Computed values

compound, space group, system, theory, remark, result, expt.
C2SiTa, No. 186, -, RPBE, -, density of states within about 0.4 eV of the Fermi level 0.350 states/eV per atom, -
MoS2Se2W, -, sheet, Stillinger-Weber (force field), without LO-TO splitting, highest zone-center phonon 466 cm-1, -
Mo4SeTe7, No. 156, under uniaxial strain of +1% in the [1-100] direction, DFT-PBEsol, -, electron effective mass 0.79 m_e, -
cubic Br6K2Pt, -, -, revPBE, -, volume 36.2 Å³/atom, volume = 30.80 Å³/atom (diffraction)
GaO4RbSi, No. 173, -, DFT (LDA), -, electron effective mass 0.44 m_e, -
Pd4GeTi, P-6m2, at 6 GPa, DFT-PBEsol, -, volume 14.3 Å³/atom, -
N2TiZr, No. 187, +3% equibiaxial strain in (10-10), DFT (LDA), -, computed band gap 0.00 eV, -
GeN8Si5, No. 6, -2.25% equibiaxial strain in (100), DFT (LDA), doubtful, hole mass (harmonic mean over directions) 1.226 m_e; energy relative to the unstrained cell 16.65 meV/atom, -
Hf3Ir, P63/mmc, at 5 GPa, DFT-PBEsol, -, density of states within about 0.2 eV of the Fermi level 1.096 states/eV per atom, -
Br3CsHg, No. 221, -, DFT-PBE, doubtful, density of states within about 0.2 eV of the Fermi level 0.129 states/eV per atom, -
HfO4Zr, No. 11, -2% equibiaxial strain in (001), DFT-PBEsol, -, "energy relative to the unstrained cell 9.374 meV/atom; mean in-plane stress, positive in tension -6.809 GPa", -
Sr2ZrSnO6, P4/m, "+2% biaxial strain in the (001) plane, other dimensions held", DFT-PBEsol, -, mean distance to the nearest neighbour 2.196 Å; shortest distance from Sn to its first shell of neighbours 2.074 Å; longest distance from Sn to its first shell of neighbours 2.081 Å, -
CCu2N2, No. 139, -, vdW-DF-cx, -, hole mass (harmonic mean over directions) 0.806 m_e; elastic constant C11 84.09 GPa; elastic constant C12 133.3 GPa; elastic constant C13 108.5 GPa; elastic constant C33 226.2 GPa, -
Cl2Mg, No. 115, -, PBE+D3(BJ), -, bulk modulus 15 GPa, -
HfO8Zr3, No. 21, -, DFT-PBEsol, -, density 5.691 g/cm³; mean distance to the nearest neighbour 2.059 Å; lattice constant a 5.648 Å; lattice constant b 10.61 Å; lattice constant c 5.648 Å; mean distance from the Zr site to its 6 nearest neighbours 2.092 Å, -
full-Heusler Co2FeSi, -, -, DFT-PBE, -, largest spin moment on one atom 2.780 μB; Poisson's ratio (Hill average) 0.329; longitudinal speed of sound in a polycrystal 6.381 km/s; transverse speed of sound in a polycrystal 3.225 km/s; elastic Debye temperature 482.6 K, "ordered moment = 2.6 μB (L2_1 full Heusler, for Fe, 300 K, XMCD at L2)"
HfNbO8Ti2, No. 115, -, DFT-PBEsol, -, magnetic moment 0.07 μB/atom, -
YTaO4, P-4m2, at 7.5 GPa, mBJ, -, computed smallest direct gap 4.375 eV, YTaO4 (C2/c) at ambient pressure: band gap = 5.0 eV (transmittance)
O2Sn, No. 141, at the lattice parameters of TiO2, DFT-PBEsol, -, static dielectric constant 9.8, unstrained O2Sn (P42/mnm): static permittivity = 9 (ceramic)
AlCuO2, No. 122, -, SevenNet-0 (machine-learned potential), -, volume 11.4 Å³/atom, AlCuO2 (R-3m): volume = 10.04 Å³/atom (diffraction)
N6Nb4TiZr, No. 5, 9 GPa, DFT (r2SCAN), -, density of states within about 0.4 eV of the Fermi level 0.349 states/eV per atom, -
MgHgF3, Pm-3m, -, DFT (r2SCAN), -, formation energy -2.65 eV/atom, -
Ge-II, -, -, r²SCAN+rVV10, -, density of states within about 0.2 eV of the Fermi level 0.362 states/eV per atom; mean Fermi velocity 14.15 10⁵ m/s, -
Cd2ZnTe3, P3m1, -2.4% biaxial strain in the (0001) plane, DFT-PBE, -, lattice constant a 4.463 Å; lattice constant c 11.45 Å; density 5.660 g/cm³; mean distance to the nearest neighbour 2.748 Å; shortest distance from Cd to its first shell of neighbours 2.809 Å; longest distance from Cd to its first shell of neighbours 2.849 Å, -
B8FeV, No. 10, -, DFT-PBEsol, -, formation energy -0.31 eV/atom, -
VPtTe4, P2/m, -, rVV10, -, lattice constant a 5.946 Å; lattice constant b 3.935 Å; lattice constant c 6.979 Å; density 7.693 g/cm³; mean distance to the nearest neighbour 2.748 Å; β of the conventional cell 90.86 °, -
Al10MoW, No. 149, +1% equibiaxial strain in (0001), PET-OMAD-S (machine-learned potential), -, volume 15.3 Å³/atom, -
BiO6Sr2Ta, No. 25, -, DFT-PBEsol, doubtful, electron effective mass 2.23 m_e, -
TiTaNi4, F-43m, -, DFT-PBE, -, lattice constant a 6.742 Å; density 10.05 g/cm³; mean distance to the nearest neighbour 2.519 Å, -
Ag2Cu3Se4, No. 215, +1.6% equibiaxial strain in (001), DFT (r2SCAN), -, computed band gap 0.00 eV, -
F12Li2TiW, No. 166, -, PBE+D3(BJ), -, lattice constant a 5.732 Å; lattice constant c 26.83 Å; density 3.091 g/cm³; mean distance to the nearest neighbour 1.837 Å; shortest distance from F to its first shell of neighbours 1.807 Å; longest distance from F to its first shell of neighbours 1.885 Å, -
MnNPSn, No. 156, under uniaxial strain of -1% in the [1-100] direction, MACE-MPA-0 (machine-learned potential), -, "energy relative to the unstrained cell 0.251 meV/atom; uniaxial stress, positive in tension -0.490 GPa", -